compound; space group; case; experimental value; theory; remark; result
MgTa2O6; P42/mnm; (001) surface, 18.4 Å film; -; GGA-PBE; -; CBM depth below vacuum 4.60 eV
Ca3Au; Pnma; (010) surface, 9.7 Å film; -; GGA-PBEsol; -; electron work function 2.69 eV
palladium (Pd); Fm-3m; (111) facet, d_slab = 17.9 Å; Pd (fcc, Fm-3m): mean surface energy 2.1 J/m²; GGA-PBE; doubtful: it includes the strain energy of another functional's geometry; γ_surf 1.46 J/m2
BiSnSbTe4; R3m; -; -; SCAN; doubtful: the gap is so narrow that the bands may be inverted; hole effective mass (harmonic mean over directions) 0.049 m_0
PbMgSSe; R3m; -; -; PET-MAD-S 1.6 (machine-learned potential); -; volume 23.4 Å^3/atom
rutile germanium dioxide; P4_2/mnm; (100) facet, d_slab = 4.4 Å; -; GGA-PBEsol; -; CBM depth below vacuum 5.98 eV
ordered Hf0.5Zr0.5O2; Pc; (010) facet, d_slab = 5.0 Å; -; HSE06@PBE; -; calculated energy gap 5.30 eV
SnGe2S2O4; P1; -; -; MACE-MPA-0+D3(BJ) (machine-learned potential); -; bulk elastic modulus 37 GPa
Si6Ge5Sn; P3m1; -; -; GGA-PBEsol; -; "cell length a 3.964 Å; unit-cell edge length c 19.53 Å"
Mg2Hg; Pnma; -; volume 21.05 Å³/atom (diffraction); MACE-MPA-0 (machine-learned potential); -; volume 21.6 Å^3/atom
CsCl-type potassium chloride; -; -; KCl (Fm-3m): density 1.984 g/cm³ (single crystal, 293 K); GGA-PBEsol; -; "cell length a 3.726 Å; density ρ 2.393 g/cm^3; mean nearest-neighbour (NN) spacing 3.227 Å; average distance from Cl to its 8 nearest neighbors 3.227 Å"
Zr2GeSiS2; P-4m2; Va_Zr⁰, supercell size: 24 atoms, reference: pure elements; -; GGA-PBE; doubtful: it includes the strain energy of another functional's geometry; formation energy 4.08 eV
Ge3SiO8; P2/m; F substituting for O (site 2 of 4), 6.25% F; -; r²SCAN; -; "cell length a 4.415 Å; b-axis lattice constant 2.861 Å; unit-cell edge length c 8.836 Å; average of the 3 shortest interatomic distances from the doping site 2.026 Å; volumetric strain based on volume per atom 3.903 %"
ordered NbAs0.5P0.5; Pc; -; -; GGA-PBE; -; shortest nearest-neighbor distance 2.561 Å
β-Zn2BaP2; -; (101) facet, d_slab = 3.8 Å; -; GGA-PBEsol; -; "mean nearest-neighbour (NN) spacing 2.482 Å; vertical distance between the film's topmost and bottommost nuclei 2.262 Å; shortest nearest-neighbor distance 2.325 Å"
ordered NbAs0.75P0.25; Cm; Se_P, 1 of 6 replaced; -; r²SCAN; -; ΔE_sub 0.53 eV
ε-FeSi; P213; (001) surface, 11.1 Å film; -; LAK; doubtful: it includes the strain energy of another functional's geometry; γ_surf 2.63 J/m2
Al4N3F3; C2; (100) facet, d_slab = 8.2 Å; -; HSE06@PBE; -; valence band maximum below the vacuum level 5.91 eV
ordered Ge0.9Si0.1; Cm; -; -; LDA; -; calculated HOMO-LUMO energy gap ΔEHL 0.188 eV
ordered In0.5Ga0.5N; Cm; (010) facet, d_slab = 5.1 Å; -; GGA-PBE; -; "mean nearest-neighbour (NN) spacing 1.968 Å; vertical distance between the film's topmost and bottommost nuclei 3.661 Å; shortest nearest-neighbor distance 1.874 Å"
NiCoSi4; C2/m; (100) facet, d_slab = 12.3 Å; -; LDA; doubtful: it includes the strain energy of another functional's geometry; γ_surf 1.64 J/m2
ScLiS2; P-6m2; (11-20) facet, d_slab = 17.4 Å; -; HSE03; -; calculated min. direct gap 2.046 eV
ordered Ge0.1Si0.9; R3m; Ge_Si⁰ (site 3 of 9), 30-atom supercell, Ge-rich conditions; -; r2SCAN+rVV10; doubtful: it includes the strain energy of another functional's geometry; formation energy 0.04 eV
Ac4O4Br3Cl; I4mm; -; -; MACE-MPA-0+D3(BJ) (machine-learned potential); -; volume 21.6 Å^3/atom